Computed values

M'-dysprosium orthotantalate, -2% uniaxial deformation along [010]
functional: GGA-PBEsol
remark: not the ground state
mean atomic volume: 12.1 A^3/atom
measured: unstrained DyTaO4 (P2/c): volume 12.36 Å³/atom (diffraction)

W3MoSe6Te2 [P3m1], -0.75% biaxial strain in the (0001) plane
functional: DFT-LDA
mean atomic volume: 20.4 A^3/atom

VNbSiN [R3m, rhombohedral], at 1.5 GPa
functional: r²SCAN
mean atomic volume: 12.4 A^3/atom

Sb₂Te [P4/nmm, tetragonal]
functional: PBE+D3(BJ)
mean atomic volume: 27.8 A^3/atom

ordered Si₀.₅Ge₀.₅ [P2₁/m, monoclinic], biaxially strained by -1.2% in the (001) plane
functional: GGA-PBEsol
mean atomic volume: 21.1 A^3/atom

zinc-blende BeS [F-43m], -2% uniaxial strain along [001]
functional: PBEsol+D3(BJ)-ATM
mean atomic volume: 13.7 A^3/atom

ordered Cs₀.₅K₀.₅Br [P3̄m1, trigonal], biaxially strained by +1.5% in the (0001) plane
functional: r²SCAN
mean atomic volume: 42.8 A^3/atom

ZnCd₂S₂Se [P3m1, trigonal]
functional: PET-OMat-S (machine-learned potential)
mean atomic volume: 25.3 A^3/atom

Co₂PdNi₂ [R3̄m, rhombohedral], biaxially strained by +2% in the (0001) plane
functional: GGA-PBEsol
mean atomic volume: 11.7 A^3/atom

ordered MoS₀.₇₅Se₁.₂₅ [P3m1, trigonal], biaxially strained by +0.8% in the (0001) plane
functional: MACE-MPA-0+D3(BJ) (machine-learned potential)
mean atomic volume: 19.5 A^3/atom

alpha-NaAlO2 [R-3m], +1% uniaxial strain along [1-100]
functional: PBE+D3
mean atomic volume: 9.5 A^3/atom

Sb₂Te₃ (antimony tritelluride) [R3̄m, rhombohedral], at 2 GPa
functional: PBE+D3
mean atomic volume: 31.3 A^3/atom
measured: Sb2Te3 (R-3m) at ambient pressure: volume 31.24 Å³/atom (diffraction)

AuOH [Fddd, orthorhombic]
functional: MACE-MPA-0 (machine-learned potential)
mean atomic volume: 11.5 A^3/atom

GeBi₂Te₄ [R3m, rhombohedral]
functional: DFT-LDA
mean atomic volume: 31.0 A^3/atom
measured: GeBi2Te4 (R-3m): volume 29.61 Å³/atom (diffraction)

Ti₃VO₆ [R3, rhombohedral]
functional: rev-vdW-DF2
mean atomic volume: 10.3 A^3/atom

beta-bismuth(I) iodide, biaxially strained by +3% in the (001) plane
functional: PET-MAD-S 1.6+D3(BJ) (machine-learned potential)
mean atomic volume: 42.3 A^3/atom
measured: unstrained BiI (C2/m): volume 39.78 Å³/atom (diffraction)